Hf3NbO8 [I-42m], -1.5% axial strain along [001] at fixed cross-section
functional: PBEsol
remark: doubtful: the average over energy may be far from the value at the Fermi level itself, and can even change the other way
density of states N(E) averaged over approximately EF ± 0.4 eV: 0.338 states/eV per atom

TaNb4N5 [Amm2], (001)-plane biaxial strain: +0.8%
functional: r²SCAN
lattice parameter a: 2.902 Å
b lattice parameter: 2.974 Å
unit-cell parameter c: 25.43 Å
theoretical density: 9.418 g/cm^3
average nearest-neighbor distance: 2.231 Å
minimum distance from N to its nearest neighbors: 2.212 Å

PbSnO3 [Pm-3m], at a pressure of 10 GPa
functional: PW91
cell volume per atom: 13.1 A^3/atom
expt.: PbSnO3 (Fd-3m) at ambient pressure: volume 15.39 Å³/atom (diffraction)

PdCuAuSn [Pmm2], (100)-plane biaxial strain: -2.4%
functional: MACE-MPA-0 (machine-learned potential)
cell volume per atom: 16.5 A^3/atom

CaZrO2Se [P4/mmm]
functional: PBE
bulk modulus B0: 101 GPa

AlIn4GaTe3Se3, nanosheet, -0.75% in-plane biaxial strain
functional: r²SCAN
remark: doubtful
CBM depth below vacuum: 3.67 eV

In2AlGaAs3Sb [Amm2], Amm2 site ordering, fraction of unlike pairs = 100%
functional: PET-MAD-S 1.6 (machine-learned potential)
bulk modulus B0: 56 GPa

WMoS4, nanosheet
functional: optB88-vdW
CBM depth below vacuum: 4.42 eV